1. BaPd2Sb2 (space group I4/mmm, No. 139): r²SCAN lattice parameter a 4.739 Å, length of lattice vector c 11.13 Å, theoretical density 7.890 g/cm^3, mean nearest-neighbour distance 2.883 Å; vs measured: a = 4.725, c = 10.772 Å (ThCr2Si2 type)
2. Mn3AuN (space group P-4m2, No. 115), biaxially strained by +3% in the (110) plane: r²SCAN lattice parameter a 4.094 Å, length of lattice vector c 4.084 Å, theoretical density 9.128 g/cm^3, mean nearest-neighbour distance 2.200 Å, shortest Au–X distance (X in the first shell) 2.820 Å, first-shell Au bond distance (max.) 2.967 Å
3. CO2 (space group P42/mnm, No. 136), 0.5 GPa: r2SCAN+D3(BJ) (remark: doubtful) lattice parameter a 4.173 Å
4. SrCoHgGa2 (space group P4/mmm, No. 123): r²SCAN lattice parameter a 4.590 Å, length of lattice vector c 5.075 Å, theoretical density 7.556 g/cm^3, mean nearest-neighbour distance 2.534 Å
5. Gd6CoTe2 (space group P-62m, No. 189), -2% [0001] uniaxial strain: GGA-PBEsol lattice parameter a 8.365 Å, length of lattice vector c 3.793 Å, theoretical density 9.085 g/cm^3, mean nearest-neighbour distance 2.978 Å, shortest Co–X distance (X in the first shell) 2.736 Å, first-shell Co bond distance (max.) 2.736 Å
6. PtAu2AgIn2 (space group R3m, No. 160): r²SCAN lattice parameter a 4.168 Å, length of lattice vector c 25.42 Å, theoretical density 12.07 g/cm^3, mean nearest-neighbour distance 2.750 Å, shortest Au–X distance (X in the first shell) 2.727 Å, first-shell Au bond distance (max.) 2.929 Å
7. BaCuAg2In (space group I4mm), -3% uniaxial strain along [001]: r²SCAN lattice parameter a 5.005 Å, length of lattice vector c 9.637 Å, theoretical density 7.311 g/cm^3, mean nearest-neighbour distance 2.784 Å, shortest Cu–X distance (X in the first shell) 2.601 Å, first-shell Cu bond distance (max.) 2.666 Å
8. Cu4Ni2SiGeO10 (space group Cm, No. 8), +2.25% [001] uniaxial strain: r²SCAN lattice parameter a 9.407 Å, unit-cell parameter b 6.226 Å, length of lattice vector c 8.140 Å, theoretical density 5.058 g/cm^3, mean nearest-neighbour distance 1.797 Å, shortest Ni–X distance (X in the first shell) 2.018 Å
9. TaNi4Al5 (space group P4/mmm): r²SCAN lattice parameter a 2.865 Å, length of lattice vector c 15.41 Å, theoretical density 7.228 g/cm^3, mean nearest-neighbour distance 2.510 Å, shortest Ni–X distance (X in the first shell) 2.465 Å, first-shell Ni bond distance (max.) 2.480 Å
10. Lu2NiIrAl4 (space group Amm2), +1.5% biaxial strain in the (010) plane: r²SCAN lattice parameter a 7.041 Å, unit-cell parameter b 4.021 Å, length of lattice vector c 10.07 Å, theoretical density 8.253 g/cm^3, mean nearest-neighbour distance 2.566 Å, shortest Ni–X distance (X in the first shell) 2.457 Å
11. Magnéli phase V9O17, biaxially strained by -0.75% in the (001) plane: r²SCAN lattice parameter a 5.366 Å, unit-cell parameter b 6.941 Å, length of lattice vector c 14.60 Å, theoretical density 4.765 g/cm^3, relative change in the (001) interplanar spacing 0.608 %; vs measured: V9O17 (P-1): a = 5.422, b = 7.014, c = 14.525 Å (single crystal, single-crystal X-ray diffraction, on the paper's own axes)
12. Pt2PdNi3 (space group P3m1, No. 156): r²SCAN lattice parameter a 2.691 Å, length of lattice vector c 12.71 Å, theoretical density 14.01 g/cm^3, mean nearest-neighbour distance 2.544 Å
13. CrIrTe (space group Cmcm), at 2 GPa: r2SCAN+D3(BJ) lattice parameter a 3.747 Å, unit-cell parameter b 16.02 Å, length of lattice vector c 3.828 Å, theoretical density 10.74 g/cm^3, mean nearest-neighbour distance 2.476 Å, shortest Cr–X distance (X in the first shell) 2.350 Å
14. Ni5Sn (space group C2/m, No. 12), ferromagnetic: r²SCAN lattice parameter a 7.973 Å, unit-cell parameter b 3.639 Å, length of lattice vector c 5.161 Å, theoretical density 9.569 g/cm^3, mean nearest-neighbour distance 2.464 Å, conventional unit cell angle β 107.2 °
15. Lu6In2O (space group Fm-3m, No. 225): r²SCAN lattice parameter a 9.411 Å, theoretical density 10.32 g/cm^3, mean nearest-neighbour distance 2.565 Å
16. Cd2ZnS2Se (space group P3m1, No. 156), 3 GPa: GGA-PBEsol lattice parameter a 3.981 Å, length of lattice vector c 9.959 Å, theoretical density 5.263 g/cm^3, mean nearest-neighbour distance 2.424 Å, shortest Zn–X distance (X in the first shell) 2.379 Å, first-shell Zn bond distance (max.) 2.400 Å
17. Cu2CdIn2Se5 (space group Cm), +0.8% biaxial strain in the (001) plane: r²SCAN lattice parameter a 21.82 Å, unit-cell parameter b 4.195 Å, length of lattice vector c 5.794 Å, theoretical density 5.616 g/cm^3, mean nearest-neighbour distance 2.482 Å, shortest In–X distance (X in the first shell) 2.592 Å
18. orthorhombic tridymite (SiO2) (space group C2221, No. 20), +1% [100] uniaxial strain: GGA-PBEsol lattice parameter a 5.052 Å, unit-cell parameter b 8.874 Å, length of lattice vector c 8.352 Å, theoretical density 2.132 g/cm^3, mean nearest-neighbour distance 1.615 Å, shortest Si–X distance (X in the first shell) 1.610 Å; vs measured: SiO2 (C2221): a = 5.034, b = 8.755, c = 8.212 Å (diffraction, on the paper's own axes); unstrained SiO2 (α-tridymite, C2221): density = 2.26 g/cm³
19. Ga2Al2B3As7 (space group R3m, No. 160), biaxially strained by -1.5% in the (0001) plane: HSE lattice parameter a 3.677 Å, length of lattice vector c 65.55 Å, theoretical density 4.869 g/cm^3, mean nearest-neighbour distance 2.218 Å, shortest As–X distance (X in the first shell) 2.067 Å, first-shell As bond distance (max.) 2.466 Å
20. La2PdAs2 (space group P63/mmc, No. 194), biaxially strained by +3% in the (0001) plane: r²SCAN lattice parameter a 4.531 Å, length of lattice vector c 14.77 Å, theoretical density 6.754 g/cm^3, mean nearest-neighbour distance 2.933 Å, shortest La–X distance (X in the first shell) 3.145 Å, first-shell La bond distance (max.) 3.261 Å
21. GeSi5 (space group C222, No. 21), biaxially strained by +1.5% in the (001) plane: HSE lattice parameter a 5.550 Å, unit-cell parameter b 16.65 Å, length of lattice vector c 5.408 Å, theoretical density 2.831 g/cm^3, mean nearest-neighbour distance 2.376 Å, shortest Ge–X distance (X in the first shell) 2.407 Å
22. CoNi4Al5 (space group P3m1), at 2 GPa: r²SCAN lattice parameter a 2.694 Å, length of lattice vector c 19.70 Å, theoretical density 5.749 g/cm^3, mean nearest-neighbour distance 2.420 Å
23. Ge4SeTe3 (space group Cm, No. 8), biaxially strained by -2.4% in the (001) plane: HSE lattice parameter a 7.417 Å, unit-cell parameter b 4.021 Å, length of lattice vector c 14.19 Å, theoretical density 6.059 g/cm^3, mean nearest-neighbour distance 2.722 Å, shortest Se–X distance (X in the first shell) 2.619 Å
24. BaMgAg2V2O8 (space group P-3): HSE lattice parameter a 5.520 Å, length of lattice vector c 7.260 Å, theoretical density 5.263 g/cm^3, mean nearest-neighbour distance 1.904 Å
25. V3B4 (space group Immm), -1.5% uniaxial strain along [001]: r²SCAN lattice parameter a 2.974 Å, unit-cell parameter b 3.041 Å, length of lattice vector c 12.97 Å, theoretical density 5.553 g/cm^3, mean nearest-neighbour distance 1.940 Å, shortest B–X distance (X in the first shell) 1.705 Å; vs measured: V3B4 (Immm): a = 2.982, b = 3.06, c = 13.225 Å (295 K, diffraction, on the paper's own axes); unstrained V3B4 (orthorhombic, Immm): density = 5.43 g/cm³ (theoretical (X-ray) density)
26. ZrMoWO8 (space group Cm, No. 8): GGA-PBEsol lattice parameter a 9.714 Å, unit-cell parameter b 6.017 Å, length of lattice vector c 6.344 Å, theoretical density 4.528 g/cm^3, mean nearest-neighbour distance 1.810 Å, conventional unit cell angle β 99.27 °
27. CaIrInSn (space group Cmc21, No. 36), 2 GPa: r²SCAN lattice parameter a 4.326 Å, unit-cell parameter b 10.57 Å, length of lattice vector c 7.627 Å, theoretical density 8.874 g/cm^3, mean nearest-neighbour distance 2.786 Å
28. InGaPAs (space group Cm): r²SCAN lattice parameter a 13.61 Å, unit-cell parameter b 4.087 Å, length of lattice vector c 7.081 Å, theoretical density 4.974 g/cm^3, mean nearest-neighbour distance 2.445 Å, conventional unit cell angle β 99.98 °
29. Y3GaO6 (space group Cmc21), +2% biaxial strain in the (001) plane: HSE lattice parameter a 9.007 Å, unit-cell parameter b 11.31 Å, length of lattice vector c 5.333 Å, theoretical density 5.289 g/cm^3, mean nearest-neighbour distance 2.035 Å, shortest Y–X distance (X in the first shell) 2.202 Å; vs measured: Y3GaO6 (Cmc21): a = 8.843, b = 11.098, c = 5.398 Å (powder, 295 K, X-ray diffraction, on the paper's own axes)
30. LiH3O2 (space group C2/m, No. 12), biaxially strained by -0.75% in the (001) plane: HSE06+D3 lattice parameter a 7.216 Å, unit-cell parameter b 8.131 Å, length of lattice vector c 3.128 Å, theoretical density 1.608 g/cm^3, mean nearest-neighbour distance 1.146 Å, shortest O–X distance (X in the first shell) 0.966 Å; vs measured: LiH3O2 (C2/m): a = 7.37, b = 8.26, c = 3.19 Å (diffraction, on the paper's own axes); unstrained LiH3O2 (monoclinic, C2/m): density = 1510 kg/m³ (298 K)
31. AgZnNbO4 (space group I-4, No. 82), biaxially strained by +1.5% in the (001) plane: HSE lattice parameter a 5.303 Å, length of lattice vector c 8.504 Å, theoretical density 4.585 g/cm^3, mean nearest-neighbour distance 1.941 Å, shortest Ag–X distance (X in the first shell) 2.415 Å, first-shell Ag bond distance (max.) 2.415 Å
32. Pb2LiCuS2F2 (space group P-4m2, No. 115), biaxially strained by -1.2% in the (001) plane: HSE lattice parameter a 3.925 Å, length of lattice vector c 8.925 Å, theoretical density 7.087 g/cm^3, mean nearest-neighbour distance 2.463 Å, shortest F–X distance (X in the first shell) 2.514 Å, first-shell F bond distance (max.) 2.776 Å